Simulation summary

As measured, CGa2Mo2 (P63/mmc) has a = 3.033, c = 18.081 Å.
Q: What does r2SCAN give for CGa2Mo2 [P6_3/mmc]?
A: The cell parameter a is 3.051 Å, the cell parameter along the c axis is 17.97 Å, the mass density is 7.867 g cm⁻³ and the mean NN distance is 2.251 Å.

Q: What does LDA give for NbMnCoPt [Pmmm]?
A: The bulk elastic modulus is 266 GPa.

When CV2 (Pbcn) at ambient pressure is measured, the volume is 10.99 Å³/atom (diffraction).
Q: What does GFN1-xTB (tight binding) give for CV2 [Pbcn] (at 2.5 GPa)?
A: The V/N is 10.9 A^3/atom.

Q: What does WC give for WNi2 [I4/mmm]?
A: The theoretical band-gap energy is 0.00 eV.

Task: estimate the HSE06 result for Ti4Si2CN [P-3m1].
Answer: V/N 12.4 A^3/atom

Task: estimate the PBEsol result for Ba2CdSrTe4 [Cmmm].
Answer: relative energy vs. P2/m ordering 43.97 meV per atom

In the lab, N2 (Pa-3) shows an optical gap of 8.5 eV (film, 6 K, VUV absorption).
Q: What does HSE06+D3(BJ) give for N [P-1] (+1.5% strain along the [010] axis, no transverse cell relaxation)?
A: The theoretical band-gap energy is 8.94 eV.

Q: What does LDA give for W6PtRh [P4/mmm]?
A: The average DOS within approximately ±0.2 eV of the Fermi level is 0.904 states/eV per atom.

Q: What does PBEsol give for In2MgSSeTe2 [P1] (P1 atomic arrangement with 50% mixed pairs)?
A: The ΔE_f is -0.56 eV per atom.

Q: What does HSE06 give for AsIn2S6SbSe2 [P1]?
A: The theoretical smallest valence-to-conduction band gap at the same k-point is 2.913 eV and the hole eff. mass (directional harmonic avg.) is 1.066 m₀.

Q: What does PBEsol+DMFT give for VNi3Se4 [P-42m]?
A: The maximum PM-phase persistent d-shell moment is 0.269 Bohr magnetons, the largest instantaneous d-shell moment m_inst is 1.892 Bohr magnetons and the ratio of the quasiparticle effective mass to the band mass is 1.590.

Q: What does OFR2 give for CoNiP [P4/nmm] ((100) plane strained biaxially by +3%, remaining dimensions unchanged)?
A: The total energy per atom referenced to zero strain is 28.76 meV per atom and the mean in-plane stress σ_∥ (positive = tensile) is 14.13 GPa.

Q: What does HSE06 give for F8SbTl [Amm2]?
A: The ΔE_f is -2.08 eV per atom.

Q: What does HSE06 give for Ge2SSeSn2Te2 [Pm] (at p = 3 GPa)?
A: The theoretical smallest valence-to-conduction band gap at the same k-point is 0.326 eV.

Task: estimate the HSE12s result for B2Co2Y [I4/mmm].
Answer: theoretical band-gap energy 0.00 eV

Q: What does LDA+SOC give for RhAl2Cu2 [P4/m] (-1.5% biaxial strain in the (001) plane, other dimensions held)?
A: The average DOS within approximately ±0.2 eV of the Fermi level is 0.400 states/eV per atom.